{"compound": "perovskite-type CMn4", "method": "PET-OMat-S (machine-learned potential)", "Hill-averaged shear modulus GH [GPa]": 118.2, "Young's modulus (Voigt–Reuss–Hill average) [GPa]": 302.0, "c11 [GPa]": 478.2, "c12 [GPa]": 99.90, "c44 [GPa]": 85.50, "VRH Poisson's ratio": 0.277}
{"compound": "Fe2PtPd3Ni2", "space_group": "Amm2", "method": "PET-OMat-S (machine-learned potential)", "Hill-averaged shear modulus GH [GPa]": 73.34, "Young's modulus (Voigt–Reuss–Hill average) [GPa]": 189.3, "VRH Poisson's ratio": 0.290, "longitudinal sound speed in the polycrystalline material [km/s]": 4.673, "vt (polycrystal) [km/s]": 2.539, "Debye characteristic temperature from elastic data [K]": 353.6}
{"compound": "MgCdZnO3", "space_group": "P3m1", "method": "PBEsol", "Hill-averaged shear modulus GH [GPa]": 31.90, "Young's modulus (Voigt–Reuss–Hill average) [GPa]": 87.75, "c11 [GPa]": 167.5, "c12 [GPa]": 88.40, "c13 [GPa]": 83.19}
{"compound": "HfGeO4", "space_group": "I-4m2", "method": "MACE-MPA-0 (machine-learned potential)", "Hill-averaged shear modulus GH [GPa]": 62.72, "Young's modulus (Voigt–Reuss–Hill average) [GPa]": 167.3, "c11 [GPa]": 279.1, "c12 [GPa]": 93.25, "c13 [GPa]": 128.4, "c33 [GPa]": 254.1}
{"compound": "rhombohedral AsC3Hf2Zr2", "space_group": "R-3m", "method": "PET-MAD-S 1.6 (machine-learned potential)", "Hill-averaged shear modulus GH [GPa]": 130.8, "Young's modulus (Voigt–Reuss–Hill average) [GPa]": 317.4, "c11 [GPa]": 350.3, "c12 [GPa]": 84.17, "c13 [GPa]": 114.5, "c33 [GPa]": 334.8}
{"compound": "orthorhombic Al4As2PSb", "space_group": "Pmm2", "method": "PBEsol", "Hill-averaged shear modulus GH [GPa]": 37.22, "Young's modulus (Voigt–Reuss–Hill average) [GPa]": 94.82, "VRH Poisson's ratio": 0.274, "Vickers hardness (empirical model) [GPa]": 5.620, "longitudinal sound speed in the polycrystalline material [km/s]": 5.771}
{"compound": "trigonal NTiW", "space_group": "P3m1", "method": "PET-OMat-S (machine-learned potential)", "Hill-averaged shear modulus GH [GPa]": 111.3, "Young's modulus (Voigt–Reuss–Hill average) [GPa]": 288.7, "c11 [GPa]": 408.5, "c12 [GPa]": 120.6, "c13 [GPa]": 168.8, "c33 [GPa]": 406.1}
{"compound": "hexagonal diamond Si", "space_group": "P63/mmc", "method": "MACE-MPA-0 (machine-learned potential)", "Hill-averaged shear modulus GH [GPa]": 53.12, "Young's modulus (Voigt–Reuss–Hill average) [GPa]": 132.3, "c11 [GPa]": 158.6, "c12 [GPa]": 58.16, "c13 [GPa]": 32.41, "c33 [GPa]": 216.9, "observed": "Si (Fd-3m): shear modulus = 64.1 GPa, Young's modulus = 163 GPa (single crystal, listed for {111} crack plane)"}
{"compound": "MgCd4S4Se", "space_group": "I-4m2", "method": "PET-OMAD-S (machine-learned potential)", "Hill-averaged shear modulus GH [GPa]": 16.02, "Young's modulus (Voigt–Reuss–Hill average) [GPa]": 43.96, "c11 [GPa]": 84.46, "c12 [GPa]": 37.54, "c13 [GPa]": 51.14, "c33 [GPa]": 66.46}
{"compound": "cubic Hf2O6PbSr", "space_group": "Fm-3m", "method": "MACE-MPA-0 (machine-learned potential)", "Hill-averaged shear modulus GH [GPa]": 92.39, "Young's modulus (Voigt–Reuss–Hill average) [GPa]": 234.8, "c11 [GPa]": 325.8, "c12 [GPa]": 92.87, "c44 [GPa]": 79.10, "VRH Poisson's ratio": 0.271}
{"compound": "hexagonal silicon dioxide", "space_group": "P6_222", "method": "BKS (force field)", "Hill-averaged shear modulus GH [GPa]": 23.90, "Young's modulus (Voigt–Reuss–Hill average) [GPa]": 68.53, "VRH Poisson's ratio": 0.434, "longitudinal sound speed in the polycrystalline material [km/s]": 9.216, "vt (polycrystal) [km/s]": 3.150, "Debye characteristic temperature from elastic data [K]": 444.6, "observed": "shear modulus = 41.5 GPa (beta quartz), Young's modulus = 99.1 GPa (beta quartz), Poisson's ratio = 0.194 (beta quartz), longitudinal speed of sound = 6.964 km/s (β-quartz, single crystal, 1000 K, Hill average from single-crystal constants, resonance), transverse speed of sound = 4.015 km/s (β-quartz, single crystal, 1000 K, Hill average from single-crystal constants, resonance); SiO2 (P3221): Debye temperature = 563 K (from elastic constants, acoustic-resonance spectroscopy)"}
{"compound": "orthorhombic GaN4Sc3", "space_group": "Cmmm", "method": "PET-OMAD-S (machine-learned potential)", "Hill-averaged shear modulus GH [GPa]": 132.7, "Young's modulus (Voigt–Reuss–Hill average) [GPa]": 326.1, "VRH Poisson's ratio": 0.229, "longitudinal sound speed in the polycrystalline material [km/s]": 8.659, "vt (polycrystal) [km/s]": 5.133, "Debye characteristic temperature from elastic data [K]": 767.1}
{"compound": "InGa4P5", "space_group": "I-4", "method": "GFN1-xTB (tight binding)", "Hill-averaged shear modulus GH [GPa]": 36.93, "Young's modulus (Voigt–Reuss–Hill average) [GPa]": 94.60, "c11 [GPa]": 113.4, "c12 [GPa]": 46.51, "c13 [GPa]": 55.39, "c33 [GPa]": 106.3}
{"compound": "trigonal SSeW", "space_group": "P-3m1", "method": "MACE-MPA-0+D3(BJ) (machine-learned potential)", "Hill-averaged shear modulus GH [GPa]": 32.41, "Young's modulus (Voigt–Reuss–Hill average) [GPa]": 83.17, "c11 [GPa]": 218.2, "c12 [GPa]": 36.19, "c13 [GPa]": 14.91, "c33 [GPa]": 79.38}
{"compound": "cubic AlMn2V", "space_group": "Pm-3m", "method": "MACE-MPA-0 (machine-learned potential)", "Hill-averaged shear modulus GH [GPa]": 98.06, "Young's modulus (Voigt–Reuss–Hill average) [GPa]": 245.6, "highest Gamma-point phonon wavenumber of the calculated cell [1/cm]": 315.5, "configurational energy (Fm-3m ordering taken as zero) [meV atom⁻¹]": 24.51, "VRH Poisson's ratio": 0.252, "longitudinal sound speed in the polycrystalline material [km/s]": 6.841}
{"compound": "rocksalt zinc telluride", "method": "PET-OMat-S (machine-learned potential)", "Hill-averaged shear modulus GH [GPa]": 27.15, "Young's modulus (Voigt–Reuss–Hill average) [GPa]": 70.17, "c11 [GPa]": 103.5, "c12 [GPa]": 32.73, "c44 [GPa]": 22.70, "VRH Poisson's ratio": 0.292, "observed": "ZnTe (F-43m): shear modulus = 23.5 GPa, Young's modulus = 61.1 GPa, Poisson's ratio = 0.3"}
{"compound": "wurtzite cadmium selenide", "space_group": "P6_3mc", "method": "MACE-MPA-0 (machine-learned potential)", "Hill-averaged shear modulus GH [GPa]": 13.09, "Young's modulus (Voigt–Reuss–Hill average) [GPa]": 35.34, "c11 [GPa]": 57.36, "c12 [GPa]": 33.33, "c13 [GPa]": 25.84, "c33 [GPa]": 68.60, "observed": "shear modulus = 15.29 GPa (polycrystal, 295 K, from pulse-echo speeds of sound), Young's modulus = 42 GPa, C11 = 74.9 GPa (single crystal, 300 K), C12 = 46.09 GPa (single crystal, 300 K), C13 = 39.3 GPa (single crystal, 298 K), C33 = 83.6 GPa (single crystal, 298 K)"}
{"compound": "cubic BiLuNi", "space_group": "F-43m", "system": "lattice fixed to that of LuNiSb", "method": "PBE", "Hill-averaged shear modulus GH [GPa]": 60.66, "Young's modulus (Voigt–Reuss–Hill average) [GPa]": 154.1, "c11 [GPa]": 207.5, "c12 [GPa]": 63.66, "c44 [GPa]": 54.13, "maximum local spin moment [Bohr magnetons]": 0.000}
{"compound": "cubic CoPt", "space_group": "Pm-3m", "method": "EAM (force field)", "remark": "doubtful: the cell is unstable against strain in DFT", "Hill-averaged shear modulus GH [GPa]": 40.94, "Young's modulus (Voigt–Reuss–Hill average) [GPa]": 116.0, "c11 [GPa]": 245.6, "c12 [GPa]": 226.7, "c44 [GPa]": 95.85, "VRH Poisson's ratio": 0.417, "observed": "CoPt (phase not stated): Young's modulus = 196.13 GPa (tempered after quenching, partly ordered)"}
{"compound": "monoclinic BaS4Sc2Zr", "space_group": "C2/m", "method": "MACE-MPA-0 (machine-learned potential)", "Hill-averaged shear modulus GH [GPa]": 34.45, "Young's modulus (Voigt–Reuss–Hill average) [GPa]": 86.40}
{"compound": "InGaAlAs3", "space_group": "P3m1", "method": "SevenNet-0 (machine-learned potential)", "Hill-averaged shear modulus GH [GPa]": 22.05, "Young's modulus (Voigt–Reuss–Hill average) [GPa]": 58.07, "c11 [GPa]": 86.32, "c12 [GPa]": 38.23, "c13 [GPa]": 33.01, "c33 [GPa]": 94.62}
{"compound": "In2GaAs3", "space_group": "I-4m2", "method": "PBEsol", "Hill-averaged shear modulus GH [GPa]": 30.05, "Young's modulus (Voigt–Reuss–Hill average) [GPa]": 77.11, "c11 [GPa]": 104.2, "c12 [GPa]": 26.70, "c13 [GPa]": 45.89, "c33 [GPa]": 87.35}
{"compound": "monoclinic Al9NbZr2", "space_group": "C2/m", "method": "MACE-MPA-0 (machine-learned potential)", "Hill-averaged shear modulus GH [GPa]": 98.55, "Young's modulus (Voigt–Reuss–Hill average) [GPa]": 233.7, "VRH Poisson's ratio": 0.186, "longitudinal sound speed in the polycrystalline material [km/s]": 7.674, "vt (polycrystal) [km/s]": 4.767, "Debye characteristic temperature from elastic data [K]": 614.1}
{"compound": "monoclinic CuIn3Sn", "space_group": "Cm", "method": "PET-OMat-S (machine-learned potential)", "Hill-averaged shear modulus GH [GPa]": 3.80, "Young's modulus (Voigt–Reuss–Hill average) [GPa]": 11.09, "VRH Poisson's ratio": 0.461, "longitudinal sound speed in the polycrystalline material [km/s]": 2.684, "vt (polycrystal) [km/s]": 0.721, "Debye characteristic temperature from elastic data [K]": 84.96}